DFT results

According to HSE06, Cs2AgF6 (I4/mmm) has a formation energy of -1.82 eV/atom. According to r2SCAN, YbNiGe (Pnma, #62) has a magnetic moment of 0.00 μB/atom. At the r2SCAN level, CaPtF4 (I4/mcm, #140) shows a magnetic moment of 0.00 μB/atom. At the r2SCAN level, NaBF4 (I-4) shows a calculated least direct gap of 9.11 eV. According to r2SCAN, Ru2TiGe (Fm-3m) has a density of 9.73 g/cm³, an energy above competing phases of -208 meV/atom and a cohesive energy of 6.05 eV/atom. According to PBEsol, WO2Cl2 (Fmm2) has a calculated least direct gap of 2.40 eV. In the lab, WO2Cl2 (Cc) shows a band gap of 2.8 eV (UV-vis diffuse reflectance). According to r2SCAN, LuZn3 (Pnma) has a calculated band gap of 0.00 eV. According to r2SCAN, Ta3Co2Si3 (Cmcm, #63) has a density of 11.39 g/cm³, an energy above competing phases of 25 meV/atom, a cohesive energy of 6.54 eV/atom and a states at Fermi level of 0.58 per eV per atom. At the r2SCAN level, Zr2TeBr6 (C2/m, #12) shows a calculated band gap of 1.48 eV. At the HSE06 level, CaGeO3 (Cmcm, #63) shows a magnetic moment of 0.00 μB/atom. According to r2SCAN, Ba2MgO3 (Cmc2_1, #36) has a volume of 18.7 Å³/atom. At the PBE level, Sc2MnCo (I4/mmm, #139) shows a density of 5.16 g/cm³, an energy above competing phases of 172 meV/atom, a cohesive energy of 4.36 eV/atom and a states at Fermi level of 0.95 per eV per atom.